First-principles data

| Compound | Symmetry | Case | Method | Remark | Result | observed |
|---|---|---|---|---|---|---|
| InTa$_{6}$Sb | Pm$\bar{3}$ | - | PBEsol | - | ρ 15.14 g/cm3; energy relative to competing phases 71 meV per atom; density of states at the Fermi level 1.31 per eV per atom | - |
| Ga$_{3}$InO$_{6}$ | R$\bar{3}$ | temperature: 300, bands: hse06, carriers: electrons, doping: 19 | strained cells' stresses (r²SCAN) | - | longitudinal modulus M passed to AMSET 333 GPa | - |
| Cu3Au3Nb2Se8 | R3m | - | r²SCANh | - | ΔH$_{f}$ -0.54 eV atom⁻¹ | - |
| disilver tungstate (Ag$_{2}$WO$_{4}$) | Pnnm | - | HSE06 | - | calculated VBM–CBM gap 3.33 eV | Ag2WO4 (β): optical gap = 2.93 eV (powder, UV-vis diffuse reflectance) |
| Si$_{3}$F$_{10}$ | P2$_{1}$ | - | r²SCAN with independent particles and HSE06's gap, at long wavelengths | - | static birefringence Δn (IPA) 0.022; long-wavelength refractive index (IPA) 1.29 | - |
| SnLiS | C2/m | - | r2SCAN | - | rigidity modulus 17 GPa; Young's modulus 44 GPa | - |
| HfSbTe | P4/nmm | - | r²SCAN+D4 | - | cell volume per atom 24.9 Å³ per atom | - |
| Cu$_{2}$YCa$_{2}$Si$_{2}$S | P2$_{1}$/m | - | phonons alone in r²SCAN, at 300 K | - | r2SCAN electron mean free path at room temperature, including any spin-orbit correction 5.1 nm; ρ$_{ph}$(300 K) from r2SCAN with any SOC correction 48.84 μΩ cm | - |
| ScNdTe$_{2}$ | R$\bar{3}$m | - | r²SCAN, for the best-conducting or the mean polarisation | above a zero of ε1 at 2.08 eV that is too damped to count | first plasmon energy E$_{p}$ (best-conducting or mean polarisation) 15.85 eV | - |
| Ca$_{6}$CBi$_{2}$ | P4/mmm | - | HSE06 | - | calculated VBM–CBM gap 0.55 eV | - |
| gallium oxide hydroxide (GaO(OH)) | Pmn2$_{1}$ | - | HSE06 with spin-orbit coupling where it matters | - | conduction-band effective mass 0.41 m_e | - |
| strontianite (strontium carbonate) | - | - | HSE06 | - | calculated E$_{g}$^dir 6.46 eV | - |
| Bi$_{5}$PbBa$_{4}$ | C2/m | - | r²SCAN+rVV10 | - | ΔH$_{f}$ -0.92 eV atom⁻¹ | - |
| zirconium(II) chloride (ZrCl$_{2}$) | P6$_{3}$/mmc | - | HSE06+D3 | - | calculated E$_{g}$^dir 2.04 eV; ρ 4.41 g/cm3; energy relative to competing phases -110 meV per atom | - |
| Ti2O3 | Pbca | - | r²SCAN+U with independent particles and r²SCAN+U's gap | - | spread of the absorption onset energy E$_{onset}$ between polarisations 0.04 eV; independent-particle electronic dielectric constant 6.67; α(589 nm) 16.44 per μm; theoretical maximum solar cell efficiency for a film 30 nm thick 15.3 % | Ti2O3 (R-3c): electronic permittivity = 31.2 (in the basal plane, IR reflectance oscillator fit) |
| BeZn$_{3}$S$_{4}$ | P$\bar{4}$3m | temperature: 300 | Boltzmann equation in PET-MAD, on a structure that the potential relaxed and DFT didn't | - | relative weight of the Wigner coherence term in κ$_{lat}$ at room temperature (BTE with an ML interatomic potential) 1.35 %; MLIP-BTE ratio of four-phonon to total scattering for heat-conducting modes at room temperature 8.8 %; mean free path above which phonons carry half of the heat at room temperature (Boltzmann transport, machine-learned potential) 154.4 nm; 300 K lattice thermal conductivity (LTC) along a from the Peierls–Boltzmann equation using a machine-learned potential 19.86 W/(m K); κ$_{ph}$,b (300 K, MLIP + BTE) 19.86 W/(m K); κ$_{L}$ along c at room temperature (MLIP-BTE) 19.86 W/(m K) | - |
| Si$_{3}$P$_{4}$ | P2$_{1}$/m | - | r2SCAN | - | total magnetic moment per atom 0.00 μB per atom | - |
| LaSiBO5 | P31 | - | r²SCAN, at 300 K with vibrations | - | equilibrium volume at room temperature (r2SCAN + phonons) 11.64 Å³ per atom | volume = 11.33 Å³/atom (diffraction) |
| V$_{2}$Be$_{2}$ZnO$_{8}$ | P$\bar{3}$ | - | HSE06 | - | calculated VBM–CBM gap 4.81 eV | - |
| silicon monophosphide (SiP) | Pm | - | G₀W₀@r²SCAN | - | G0W0-corrected r2SCAN minimum direct band gap 2.43 eV; difference between the direct and fundamental band gaps (G0W0 from r2SCAN) 0.48 eV | SiP (Cmc21): band gap = 1.71 eV |
| BiNaP$_{2}$Se$_{6}$ | P2$_{1}$ | - | r2SCAN | - | cell volume per atom 26.2 Å³ per atom | - |
| Be$_{3}$CdSe$_{4}$ | Pmn2$_{1}$ | - | HSE06 | - | total magnetic moment per atom 0.00 μB per atom | - |
| KBe2Bi2 | I4/mmm | - | r2SCAN | - | ΔH$_{f}$ -0.03 eV atom⁻¹ | - |
| Bi$_{2}$Ba$_{4}$Te | I$\bar{4}$2d | temperature: 300 | Boltzmann equation in PET-MAD, on a structure that the potential relaxed and DFT didn't | - | relative weight of the Wigner coherence term in κ$_{lat}$ at room temperature (BTE with an ML interatomic potential) 14.00 %; MLIP-BTE ratio of four-phonon to total scattering for heat-conducting modes at room temperature 13.4 %; mean free path above which phonons carry half of the heat at room temperature (Boltzmann transport, machine-learned potential) 12.4 nm; 300 K lattice thermal conductivity (LTC) along a from the Peierls–Boltzmann equation using a machine-learned potential 1.05 W/(m K); κ$_{ph}$,b (300 K, MLIP + BTE) 1.05 W/(m K); κ$_{L}$ along c at room temperature (MLIP-BTE) 1.06 W/(m K) | - |
| zinc silicon diarsenide (ZnSiAs$_{2}$) | I2$_{1}$2$_{1}$2$_{1}$ | - | HSE06 | - | calculated E$_{g}$^dir 1.72 eV | ZnSiAs2 (chalcopyrite, I-42d): smallest direct gap = 2.13 eV (300 K, A transition, pseudodirect material) |
| SiTe$_{2}$O$_{8}$(001) slab | P2$_{1}$ | - | r2SCAN | perhaps lowered by a distortion | surface energy per unit area 0.89 J/m² | - |
| ZnLaPO | P4/nmm | - | r²SCAN with independent particles and HSE06's gap | - | spread of the absorption onset energy E$_{onset}$ between polarisations 0.52 eV; independent-particle electronic dielectric constant 7.99; theoretical maximum solar cell efficiency for a film 500 nm thick 6.0 %; α(589 nm) 0.07 per μm | - |
| CuPt$_{3}$Ni$_{2}$Co$_{3}$(131) slab | C2 | - | r2SCAN | - | surface energy per unit area 1.82 J/m² | - |
| GaHgDy | P6$_{3}$mc | - | PBEsol | - | B$_{0}$ 84 GPa | - |
| Cs4BiFeO6 | Pmmn | - | r²SCAN+U | - | maximum atomic magnetic moment μ$_{max}$ 3.69 μB; magnetization 0.00 T; ferromagnetic stabilization energy relative to the lowest competing magnetic order -6 meV per magnetic atom | - |
| BeMg$_{2}$Si$_{3}$P$_{6}$ | I$\bar{4}$2d | temperature: 300 | r2SCAN | - | r2SCAN Boltzmann-transport lattice thermal conductivity κ$_{l}$ along the best-conducting direction at room temperature 23.71 W/(m K); Tr(κ$_{L}$)/3 of the isotopically pure material at room temperature (BTE, r2SCAN functional) 22.70 W/(m K); four-phonon contribution to the total scattering rate of heat-carrying phonons at room temperature (BTE, r2SCAN) 6.0 %; Λ$_{50}$ at room temperature (phonon BTE, r2SCAN) 225.3 nm; phononic thermal conductivity κ$_{ph}$ parallel to the crystallographic a axis at room temperature from the BTE at the r2SCAN level 23.71 W/(m K); κ$_{ph}$(300 K) parallel to b from the Peierls–Boltzmann equation at the r²SCAN level 23.71 W/(m K) | - |
| ScSbO4 | I41md | temperature: 300 | r2SCAN | - | r2SCAN Boltzmann-transport lattice thermal conductivity κ$_{l}$ along the best-conducting direction at room temperature 22.09 W/(m K); Tr(κ$_{L}$)/3 of the isotopically pure material at room temperature (BTE, r2SCAN functional) 19.70 W/(m K); four-phonon contribution to the total scattering rate of heat-carrying phonons at room temperature (BTE, r2SCAN) 3.0 %; Λ$_{50}$ at room temperature (phonon BTE, r2SCAN) 74.6 nm; phononic thermal conductivity κ$_{ph}$ parallel to the crystallographic a axis at room temperature from the BTE at the r2SCAN level 18.40 W/(m K); κ$_{ph}$(300 K) parallel to b from the Peierls–Boltzmann equation at the r²SCAN level 18.40 W/(m K) | - |